{"compound": "C5 Ge1 Si4", "space_group": "I-4", "system": "Sb_Ge center, substituted fraction x = 1/4", "method": "rSCAN", "remark": "doubtful: it includes the strain energy of another functional's geometry", "substitution energy [eV]": 2.98}
{"compound": "Al1 As1 Ga1 N1", "space_group": "P3m1", "system": "neutral V_Ga center (4-fold site), supercell size: 32 atoms", "method": "GGA-PBE", "density of states within about 0.4 eV of the Fermi level [states/eV per atom]": 0.141}
{"compound": "Bi1 Sb1 Se3", "space_group": "R3m", "system": "2D form, 3 layers thick", "method": "PBE+D3(BJ)", "remark": "doubtful", "electron affinity [eV]": 5.09}
{"compound": "C1 In2 S1", "space_group": "R3m", "system": "Hg_In center (3-fold site), 25% Hg-doped", "method": "GGA-PBEsol", "calculated gap between filled and empty levels [eV]": 0.000}
{"compound": "Ge1 O4 Si1", "space_group": "I41md", "system": "(110) facet, 8.6 Å thick film", "method": "HSE06@PBE", "electron affinity [eV]": 5.10}
{"compound": "Ge5 Pb1 Si3 Sn1", "space_group": "Cm", "method": "PET-OMAD-S (machine-learned potential)", "bulk modulus [GPa]": 60}
{"compound": "α-NaFeO2-type SrHfN2", "space_group": "R-3m", "method": "GGA-PBEsol", "lattice constant a [Å]": 3.317, "lattice constant c [Å]": 17.59, "measured": "a = 3.345, c = 17.678 Å (powder X-ray diffraction)"}
{"compound": "BaLa2HfO6", "space_group": "P21/c", "system": "(001) surface, 8.7 Å film", "method": "WC", "remark": "doubtful: it includes the strain energy of another functional's geometry", "surface energy [J/m²]": 1.12}
{"compound": "Mo1 Ta1", "space_group": "Cmmm", "method": "optB88-vdW", "density of states within about 0.2 eV of the Fermi level [states/eV per atom]": 0.657, "mean Fermi velocity [10⁵ m/s]": 7.098}
{"compound": "Cs1 H1 O4 S1", "space_group": "P21/c", "system": "Rb_Cs center, substituted fraction x = 1/4", "method": "HSE06@PBE", "calculated widest gap near the Fermi level [eV]": 7.541, "calculated gap between filled and empty levels [eV]": 7.541}
{"compound": "Ge1 Si3 Sn1", "space_group": "R3m", "system": "neutral V_Si center (site 1 of 6), 30-atom host supercell, chemical potentials taken from the elemental phases", "method": "PET-MAD-S 1.6 (machine-learned potential)", "formation energy [eV]": 3.01}
{"compound": "Mg3H2Cl4", "space_group": "I4/mmm", "system": "neutral Mg vacancy (4-fold site), 36-atom cell, from the pure elements", "method": "GGA-PBEsol", "formation energy [eV]": 6.08}
{"compound": "Ga2 In1 N6 Sc3", "space_group": "Cm", "method": "GGA-PBEsol", "lattice constant a [Å]": 16.12, "lattice constant b [Å]": 3.149, "lattice constant c [Å]": 5.419}
{"compound": "Cr1 N2 W1", "space_group": "P-3m1", "method": "GGA-PBE", "volume [Å³ per atom]": 9.2}
{"compound": "monoclinic ZnWO4", "system": "(001) facet, 7.5 Å thick film", "method": "HSE06@PBE", "calculated band gap [eV]": 4.55}
{"compound": "Sn2Si6GeC7", "space_group": "Imm2", "method": "MACE-MPA-0 (machine-learned potential)", "shear modulus (Hill average) [GPa]": 62.33, "Young's modulus (Hill average) [GPa]": 162.1, "highest zone-centre vibration of the computed cell [cm⁻¹]": 698.9, "energy of mixing from SnSi3Ge4 and SnSi3C4 in the Amm2 structure [meV/atom]": 252.0}
{"compound": "Bi3 Fe2 Ni1 S8", "space_group": "R3m", "method": "GGA-PBE", "remark": "doubtful", "net magnetic moment [μB per atom]": 0.50}
{"compound": "Ge2 Si2 Ti1 V1", "space_group": "F222", "method": "r²SCAN", "density of states within about 0.2 eV of the Fermi level [states/eV per atom]": 0.322}
{"compound": "NaLi7O4", "space_group": "P-43m", "system": "Cd substituting for Na, 1 in 4", "method": "GGA-PBEsol", "calculated widest gap near the Fermi level [eV]": 2.871, "calculated gap between filled and empty levels [eV]": 0.071}
{"compound": "Ge3 O8 Si1", "space_group": "Cmmm", "system": "As_O center (site 3 of 3), substituted fraction x = 1/16", "method": "r²SCAN", "net spin moment of the cell [μB]": 1, "largest spin moment on one atom [μB]": 0.340}
{"compound": "Fe1 Ni3", "space_group": "Pmmn", "method": "r²SCAN", "calculated band gap [eV]": 0.00}
{"compound": "C1 Ca1 O1", "space_group": "I4mm", "system": "(100) facet, 7.2 Å thick film", "method": "GGA-PBEsol", "work function [eV]": 2.79}
{"compound": "Si3 Sn1", "space_group": "Fmm2", "system": "(010) facet, 4.8 Å film with H-terminated surfaces", "method": "rSCAN", "remark": "doubtful: it includes the strain energy of another functional's geometry", "surface energy relative to the bulk and H2 molecules [J/m²]": 0.270}
{"compound": "Bi3SbSe3Te3", "space_group": "Cm", "system": "sheet, 1 layer", "method": "PBE+D3(BJ)", "remark": "doubtful", "ionization potential [eV]": 5.42}
{"compound": "TiMoS3Se", "space_group": "P3m1", "system": "neutral S-on-Mo antisite, 24-atom cell", "method": "r²SCAN+D3(BJ)", "mean outward shift of the defect site's first shell of neighbours [Å]": 0.085, "largest shift of a host atom [Å]": 0.126}
{"compound": "L12 Fe3Pd", "system": "(111) facet, 4.3 Å thick film", "method": "revPBE", "net magnetic moment [μB per atom]": 2.24}
{"compound": "Cu1 La1 O2", "system": "(11-20)-oriented slab, ca. 8 Å thick", "method": "GGA-PBE", "ionization potential [eV]": 3.65}
{"compound": "Cd2 Hg1 S1 Te2", "space_group": "Imm2", "system": "(010) facet, 6.7 Å thick film", "method": "r²SCAN", "electron affinity [eV]": 4.37}
{"compound": "Hf1 Mo2 Si4 Ti1", "space_group": "C2/m", "system": "neutral Mo_Ti center, 32-atom host supercell, chemical potentials taken from the elemental phases", "method": "r²SCAN+D3(BJ)-ATM", "remark": "doubtful: it includes the strain energy of another functional's geometry", "formation energy [eV]": 0.99}
{"compound": "Co3 Cu3 Fe2", "space_group": "P4mm", "method": "GGA-PBEsol", "lattice constant a [Å]": 3.554, "lattice constant c [Å]": 6.953}
{"compound": "Hg1 S1 Sb1 Se2", "system": "2D form", "method": "GGA-PBE", "remark": "doubtful: it includes the strain energy of another functional's geometry", "energy of mixing from HgSbS3 and HgSbSe3 as such sheets [meV/atom]": 2.949}
{"compound": "1T-VS2", "system": "2D form, 2 layers thick", "method": "LDA (VWN)", "density of states within about 0.2 eV of the Fermi level [states/eV per atom]": 0.748}